Simulation summary

PET-OMAD-S (machine-learned potential) run on AlIn2P2As (I-4m2) (remark: without LO-TO splitting) finished: ω_max(Γ) = 393 cm-1
r2SCAN meta-GGA run on TaNi5 (F-43m) (remark: without LO-TO splitting) finished: ω_max(Γ) = 461 cm-1
MACE-MPA-0 (machine-learned potential) run on Zn2MgSr (R-3m), on the lattice of SrMgCu2 (remark: without LO-TO splitting) finished: ω_max(Γ) = 280 cm-1
DFT (PBEsol) run on Ca2Pd3Si (R-3m), -1% biaxial strain in the (11-20) plane (remark: without LO-TO splitting) finished: ω_max(Γ) = 300 cm-1
DFT (PBEsol) run on Cu2HgSnS4 (I-42m), +2% uniaxial strain along [110], other dimensions held (remark: without LO-TO splitting) finished: ω_max(Γ) = 328 cm-1
r2SCAN meta-GGA run on CeRbS2 (R-3m), +2.4% uniaxial strain along [1-100], other dimensions held (remark: without LO-TO splitting) finished: ω_max(Γ) = 240 cm-1
DFT (PBEsol) run on monoclinic indium orthoniobate, +1.5% shear strain between [100] and [010] (remark: without LO-TO splitting) finished: ω_max(Γ) = 789 cm-1 [measured: unstrained InNbO4 (P2/c): highest zone-centre phonon = 817 cm⁻¹ (powder, Raman spectroscopy)]
MACE-MPA-0 (machine-learned potential) run on AgCd2GaS4 (Pmn21) (remark: without LO-TO splitting) finished: ω_max(Γ) = 316 cm-1
BEEF-vdW run on CoTa2 (I4/mcm), -3% biaxial strain in the (001) plane (remark: without LO-TO splitting) finished: ω_max(Γ) = 314 cm-1
HSE03 run on In2Al2N3As (Pmm2) (remark: without LO-TO splitting) finished: ω_max(Γ) = 615 cm-1
PET-OMat-S (machine-learned potential) run on V3Pd2 (I4/mmm), on the lattice of V3Au2 (remark: without LO-TO splitting) finished: ω_max(Γ) = 292 cm-1
MACE-MPA-0 (machine-learned potential) run on tetragonal Ni3Ta (remark: without LO-TO splitting) finished: ω_max(Γ) = 226 cm-1